As measured, unstrained NbS2 (P63/mmc) has a band gap of 0 eV (a metal, no gap). We ran r2SCAN+D3(BJ) on 3R-NbS2 (R3m) (+3% strain along [11-20], no Poisson relaxation) and found that its theoretical band gap is 0.00 eV.

We ran BEEF-vdW on IrCo2Ni8 (C2/m) and found that its theoretical band gap is 0.00 eV.

When Hf2S2SeTe (Pm) (Pm order with 60% unlike pairs) is calculated with GGA-PBEsol (remark: doubtful: a label or description may not fit the structure that was computed), the theoretical band gap is 0.00 eV.

We ran HSE06 on SrIn2SnO6 (R-3) (ε_biax = -0.5% in the (0001) plane) and found that its theoretical band gap is 3.98 eV.

When NaScS2 (R-3m) (+1.5% uniaxial strain along [11-20]) is calculated with LDA, the theoretical band gap is 1.48 eV.

We ran r2SCAN0+SOC on RbZnP (P-6m2) and found that its theoretical band gap is 2.21 eV.

We ran PBEsol+DMFT on Sr2CuO2ClI (I4mm) and found that its theoretical band gap is 1.57 eV.

We ran GW (G0W0 from PBEsol) on a two-dimensional (2D) nanosheet of Ge2Bi2Se5 and found that its theoretical band gap is 0.90 eV.